First-principles data

According to DFT (PBEsol), PtMo<sub>3</sub>B<sub>4</sub> in Pmmm, orthorhombic (uniaxial strain ε = +0.5% along [100]) has a volume per atom of 10.3 Å³/atom.
According to DFT (PBEsol), AlCuLuBaO<sub>5</sub> in P4mm, tetragonal has a volume per atom of 12.1 Å³/atom.
According to AM05, V<sub>3</sub>Cr in P4/nmm, tetragonal has a volume per atom of 12.5 Å³/atom.
At the r2SCAN+D3(BJ)-ATM level, Y5SiSe4 in I4/m shows a volume per atom of 24.0 Å³/atom.
At the r2SCAN meta-GGA level, ordered Mg<sub>0.25</sub>Hg<sub>0.75</sub>Se<sub>0.5</sub>Te<sub>0.5</sub> in Cmm2, orthorhombic shows a volume per atom of 31.8 Å³/atom.
At the r2SCAN+SOC level, W<sub>2</sub>Zr<sub>3</sub> in I4/mmm, tetragonal shows a volume per atom of 19.8 Å³/atom.
At the r2SCAN meta-GGA level, CuIn2Bi in R3m (+2.4% biaxial strain in the (0001) plane) shows a volume per atom of 25.2 Å³/atom.
According to PET-OMat-S (machine-learned potential), WZnPb<sub>2</sub>O<sub>6</sub> in Fm-3m, cubic has a volume per atom of 13.3 Å³/atom.
At the r2SCAN meta-GGA level, SnSrO<sub>3</sub> in Imma, orthorhombic shows a volume per atom of 13.3 Å³/atom. When SnSrO3 (Pnma) is measured, the volume is 13.13 Å³/atom (diffraction).
According to PET-MAD-S 1.6 (machine-learned potential), CdPbSTe in R3m, rhombohedral has a volume per atom of 27.3 Å³/atom.
According to MS0, Zr<sub>2</sub>La<sub>2</sub>S<sub>7</sub> in Fd-3m, cubic has a volume per atom of 25.1 Å³/atom.
At the rev-vdW-DF2 level, Sn<sub>3</sub>Hf<sub>2</sub>Te<sub>10</sub> in C2/m, monoclinic shows a volume per atom of 31.3 Å³/atom.